Calculated properties

Crystal, Symmetry, Case, Functional, Remark, Result, expt.
reaction Ru(dmbd)(CO)3* → Ru(CH3C(CH)C(CH2)CH3)(CO)3* + H* on Ru(0001) precovered with 10.1 H per nm², -, "1.59 nm² cell, dmbd: 2,3-dimethylbutadiene", r2SCAN+rVV10//rev-vdW-DF2, the same calculation in rev-vdW-DF2 missed its lab check on clean surfaces' barriers; the search may have missed a lower arrangement of the layer; it binds differently on the clean surface, "ΔEa,app (covered − clean), with gas-phase reference states 1.25 eV", -
"octafluorocyclobutane adsorbed on 4H-SiC(0001), with one H on each top Si atom", -, "intact molecule, surface coverage 1.02 nm^-2", RPBE-D3//r2SCAN+rVV10, not checked against measurements, Ead (negative values indicate attraction to the surface) -0.20 eV, -
gaseous RuF(NH2)⁺, -, "quartet, cation of: amidofluororuthenium", r2SCAN-D4//ωB97X-D3(BJ), "the doublet is spin-contaminated, so the true gap may differ much", electronic energy of the doublet relative to the quartet 0.42 eV, -
clean Rh(111) surface, -, "N atom (bonded to 2 C and Ta, and to Rh of the surface; one of 3 alike) of intact adsorbed Ta(NMe2)5, at a coverage of 1.01/nm²", PBEsol ΔSCF on r2SCAN+rVV10 geometries, "not checked against measurements; at best metastable, as a reacted form is lower", "core-level N 1s binding-energy shift (relative to N bonded to 2 C and Ta in gaseous Ta(NMe2)5, 1.45, 1.45 and 2.04 Å from its heavy neighbours, after adding the adsorbate-free surface's work function) 0.84 eV", -
"AlMe3 adsorbed on bare tetragonal SrTiO3(001), TiO2-ended", -, "intact molecule, surface coverage 0.83 nm^-2", ωB97M-V//r2SCAN+rVV10, "not checked against measurements; the real surface's reconstruction is left out; at best metastable, as a reacted form is lower in r2SCAN+rVV10", adsorption energy relative to ½ Al2Me6 -2.04 eV, -
wurtzite ZnO, -, "Ag replacing Zn (Ag(Zn)), total spin moment of 2 μB in the +1 charge state and 1 μB in the 0 charge state", hybrid DFT (HSE06), such values missed their lab check, "relaxation energy in charge state +1, from the equilibrium geometry of charge state 0 0.50 eV; electron–phonon coupling strength (Huang–Rhys factor) in charge state +1, from the geometry of charge state 0 14; effective harmonic phonon energy of the q = +1 potential energy curve in the +1/0 configuration coordinate diagram 25 meV; relaxation energy in charge state 0, from the equilibrium geometry of charge state +1 0.59 eV; electron–phonon coupling strength (Huang–Rhys factor) in charge state 0, from the geometry of charge state +1 17; effective harmonic phonon energy of the q = 0 potential energy curve in the +1/0 configuration coordinate diagram 27 meV", -
N on O's site in amorphous In-Ga-Zn oxide (In:Ga:Zn = 1:4:1), -, "at an O site originally bonded to Ga at 1.82 Å, Ga at 2.03 Å, Ga at 2.18 Å, In at 2.34 Å", HSE06 (relaxed in HSE06), "a learned potential made the glass; not checked against measurements, and a related check on crystals missed; one site in one model", (0/+) level's depth below the conduction band minimum 1.45 eV; (−/0) level's depth below the conduction band minimum 1.53 eV; (−/+) level relative to the valence band maximum 1.68 eV; (0/+) level relative to the valence band maximum 1.72 eV; (−/0) level relative to the valence band maximum 1.64 eV, -
gas-phase dissociative electron attachment e⁻ + Ti(OiPr)4 → Ti(OiPr)3⁻ + OiPr, -, -, r2SCAN-D4//ωB97X-D3(BJ), not checked against measurements, thermodynamic threshold (T = 0 K) 4.19 eV, -
Si(110) with an overlayer of SiO₂, -, Si atom (bonded to 2 O at 1.64 to 1.68 Å and 2 Si at 2.35 to 2.37 Å; 2.4 Å from the defect's centre; 0.9 Å into the Si from the interface) at a Si vacancy (charge 0; 1.0 Å into the Si from the interface) in a stack, hybrid DFT (HSE06), one small model of the interface; atoms move off their sites, IAO-derived net atomic charge q(Si) in the ground state 0.99 e, -
diamond cubic Si, -, "substitutional S (S(Si)), charge +1, spin 1/2, about C3v symmetry, nucleus: Si with 4 Si at 2.35 to 2.37 Å, 2.35 Å from the atom with the most spin, mean of 9 alike", PBEsol on HSE06 geometries, the isotropic part lacks core polarization, ²⁹Si a_iso 3.85 MHz; anisotropic part b of the silicon-29 hyperfine interaction (where A∥ = a + 2b) 0.09 MHz, -
Ni5Al3, Cmmm, with the a axis shorter than b, hybrid DFT (HSE06), "not checked against measurements; this method has a lower state, which isn't used", "total Fermi surface area, summed over both spins 23.8 Å⁻²; vF (Fermi-surface average) 6.03 ×10⁵ m/s; g(EF), electronic density of states per atom at the Fermi level 0.319 states/(eV atom)", -
neutral S atom interacting with a neutral Zr atom in vacuum, -, "lowest state identified, atoms colliding head-on, vs. initial relative kinetic energy", scalar-relativistic CCSD(T), not checked against measurements, closest-approach distance at 3000 eV 0.3607 Å, -
ethylcyclopentadienyl (EtCp) adlayer on Ir(111), -, surface cell area 1.61 nm², rev-vdW-DF2, -, "electron work function at a surface coverage of 2.5 nm⁻² 3.64 eV; adsorbate Bader charge, averaged over the adlayer, at 2.5 adsorbates/nm² -0.23 e; electron work function at a surface coverage of 3.1 nm⁻² 3.77 eV; adsorbate Bader charge, averaged over the adlayer, at 3.1 adsorbates/nm² -0.24 e", -
(101̄0) surface of AlN with one NH₂ group bonded to each outermost aluminum and one hydrogen atom to each outermost nitrogen, -, "band of the scissor of NH2 bonded to Al (4 modes per cell) at the reacting site after the step N-H* + HfCl4 → N-HfCl3* + HCl, cell area 0.9 nm²", r2SCAN+rVV10, not checked against measurements; noisy force constants; the product may have lower forms, out-of-plane IR intensity per cell 39 km/mol, -
OH-terminated amorphous InGaZnO₄ (6.9 OH nm⁻²), -, "surface Ga atom (bonded to 5 O; 4.4 Å below the adsorbate-free surface's top heavy atom) beside intact adsorbed BCl3, at a coverage of 0.86/nm²", PBEsol ΔSCF on r2SCAN+rVV10 geometries, "its lab check passed, but had no case like this; one small patch, and a learned potential made the glass; the surface is metastable, as it has a lower form; its calibration, in a metal, may not carry over; a bond of the surface opens", Ga 2p3/2 XPS peak position on a binding-energy scale zeroed at the adsorbate-free surface's vacuum level and calibrated with one measured line 1121.70 eV, -
third transition state in the aqueous cleavage of the P-O bond of PO(OH)2-OPO(OH)2 (a cluster model of phosphosilicate glass) by HF, -, "3 further explicit waters, etchant at 1 mol/L, associative path; at this point: P-O breaks and H transfer", B3LYP-D4/C-PCM, -, P–O distance to the leaving group 2.157 Å; imag. freq. (abs. value) 232 cm^-1, -
twin boundary on (415̄4) in WC-type MoP, -, -, DFT (r2SCAN), not checked against measurements, separation work 2.64 J/m2, -
coincidence interface of tetragonal WSi2(110) with Ti-terminated TiN(111), -, "4:9 lattice match, 0.2° rotation, strains of 1.2% and 0.4% in TiN", DFT (r2SCAN), this method missed its lab check; an idealized interface; its electronic or magnetic state is unsure, adhesion energy 4.49 J/m2, -
rock-salt TiN, -, "Cᵢ diffusion, path: the lowest for long-range travel", DFT (PBEsol), not checked against measurements, "activation energy for migration under hydrostatic strain, volume change -1.5% 1.506 eV; activation energy for migration under hydrostatic strain, volume change +1.5% 1.588 eV; minimum hopping barrier among orientations at ε_biaxial = -2% in the (001) plane 1.477 eV; minimum hopping barrier among orientations at ε_biaxial = +2% in the (001) plane 1.635 eV; activation energy for migration in the most favorable orientation, uniaxially stressed along [100] to -1% strain 1.520 eV; activation energy for migration in the most favorable orientation, uniaxially stressed along [100] to +1% strain 1.566 eV", -
bare α-MoO3(010), -, "ligand transfer O* + BBr3 → O-BBr2* + Br*, which hands Br to a top Mo atom (originally bonded to 6 O), 1.29 nm² cell", rev-vdW-DF2//r2SCAN+rVV10, not checked against measurements; a higher saddle may lie on the way; the saddle covers only part of the step; the slab may be too thin, energy barrier for the back reaction 0.19 eV, -
neutral Ti atom interacting with a neutral Hf atom in vacuum, -, "lowest-lying state found, taken as positive with the positive pole at Hf", scalar-relativistic r2SCAN, -, dipole moment with the atoms 0.7 Å apart 0.08 D; dipole moment with the atoms 0.8 Å apart -0.70 D; dipole moment with the atoms 0.9 Å apart -0.44 D; dipole moment with the atoms 1 Å apart -0.14 D; dipole moment with the atoms 1.1 Å apart -0.04 D; dipole moment with the atoms 1.2 Å apart -0.33 D, -
"OH-terminated SiO₂(101) (α-cristobalite, single silanols, 4.9 OH nm⁻²)", -, "etch step (*NH)(*O)2SiF + H2O(g) → (*NH)(*O)SiF(OH) + *OH (H2O breaking the Si-O back bond; NH in place of one of the site's O neighbours), 1.63 nm² surface cell", r2SCAN+rVV10, charges from the smooth valence density, Bader effective charge of the reacting Si atom at the reaction's saddle point 3.22 e; Bader effective charge of the reacting H atom at the reaction's saddle point 0.66 e, -
neutral Zr atom interacting with a neutral Pb atom in vacuum, -, "lowest-lying state found, taken as positive with the positive pole at Pb", scalar-relativistic r2SCAN, -, dipole moment with the atoms 0.8 Å apart -5.12 D; dipole moment with the atoms 0.9 Å apart -5.26 D; dipole moment with the atoms 1 Å apart -5.71 D; dipole moment with the atoms 1.1 Å apart -6.19 D; dipole moment with the atoms 1.2 Å apart -6.44 D; dipole moment with the atoms 1.3 Å apart -6.34 D, -
CNC(CH₃)NC on Co(0001), -, -, r2SCAN+rVV10//rev-vdW-DF2, the same calculation in rev-vdW-DF2 missed its lab check, "formation energy relative to CH₄(g), NH₃(g) and H₂(g) 6.35 eV", -
trigonal Bi₂Pb₂Te₅, #164, geometry optimized at the r²SCAN level, r2SCAN + Boltzmann transport with a constant mean free path, "not checked against measurements; without dispersion, so weakly bound layers or chains may lie too far apart; its Fermi surface is small, so slight doping could change this greatly; it has a gap, or nearly one, in some functional, so may be no metal", "orbital magnetoresistance with the field perpendicular to the current (three-axis average, field × mean free path = 100 T nm) 19 %; orbital magnetoresistance with the field perpendicular to the current (three-axis average, field × mean free path = 1000 T nm) 410 %; ordinary (orbital) longitudinal magnetoresistance averaged over three axes at a field–mean-free-path product of 100 T nm 13 %; ordinary (orbital) longitudinal magnetoresistance averaged over three axes at a field–mean-free-path product of 1000 T nm 120 %", -
amorphous In-Ga-Zn oxide (In:Ga:Zn = 5:1:6), -, "O atom (bonded to 2 In and 1 Zn at 1.91 to 2.12 Å), defect-free, quenched sample 1", r2SCAN with semicore states, such values missed their lab check; a learned potential made the glass, ¹⁷O quadrupole coupling C_Q (eQV_zz/h) 2.13 MHz, -
clean Cu(111) surface, -, "adsorbed atomic H, at a coverage of 1.14/nm²", r2SCAN on r2SCAN+rVV10 geometries, -, work function (WF) of the surface with the adsorbed species 4.84 eV, -
cubic Ni₂Ta₃Si, #227, geometry optimized at the r²SCAN level, r2SCAN + Boltzmann transport with a constant mean free path, not checked against measurements, "orbital magnetoresistance with the field perpendicular to the current (three-axis average, field × mean free path = 100 T nm) 6.7 %; orbital magnetoresistance with the field perpendicular to the current (three-axis average, field × mean free path = 1000 T nm) 110 %; ordinary (orbital) longitudinal magnetoresistance averaged over three axes at a field–mean-free-path product of 100 T nm 3.4 %; ordinary (orbital) longitudinal magnetoresistance averaged over three axes at a field–mean-free-path product of 1000 T nm 35 %", -
gas-phase reaction Sc(MeCp)3 → Sc(cyclo[C(CH2)CHCHCHCH])(MeCp) + MeCpH, -, MeCpH: 1-methylcyclopentadiene, optB88-vdW//PBE0-D3(BJ), "the same calculation in ωB97M-V missed its lab check on main-group barriers; the saddle lies below the separated products; a bond opens before this saddle, over an unknown barrier", ΔH‡_298 (single step) 141.6 kJ mol⁻¹, -
aqueous cleavage of the Si-F bond of Si(OH)3-F by HO2⁻ (keeping its O-O bond), -, "extra explicit waters: 3, etchant: 1 M, mechanism: associative", ωB97M-V/SMD//B3LYP-D4, this method missed its lab check, "in vacuo electronic energy contribution to the free energy of activation at 25 °C 20.8 kJ mol⁻¹; implicit-solvent correction to the activation free energy at 25 °C 9.0 kJ mol⁻¹; zero-point component ΔE_ZPE of the Gibbs activation energy at 25 °C -1.3 kJ mol⁻¹; ΔH‡_thermal (25 °C, excl. ZPE) -1.8 kJ mol⁻¹; −TΔS contribution to ΔG‡ at 25 °C 4.3 kJ mol⁻¹", -
second transition state in the aqueous cleavage of the Si-O bond of Si(OSi(OH)3)F2-OSi(OH)3 (a cluster model of SiO2) by F⁻, -, "3 further explicit waters, etchant at 1 mol/L, associative path; at this point: Si-O forms", ωB97M-V/SMD//B3LYP-D4, -, Si-O Wiberg bond order (bond to the leaving group) 0.62; IAO-derived charge of the silicon center 1.99 e; intrinsic atomic orbital (IAO) charge of the departing oxygen -1.04 e; Wiberg bond index of the forming Si–O bond 0.06, -
orthorhombic IrSi(1 1 1) slab, #62, "outer planes as cut: Ir/Ir/Si/Ir at depths of 0.0/0.2/1.1/1.3 Å, axes: 5.6 × 3.3 × 6.3 Å", RPBE//rev-vdW-DF2, not checked against measurements, work function φ 4.74 eV, IrSi (Pnma): work function = 5.08 eV (photoemission in UHV)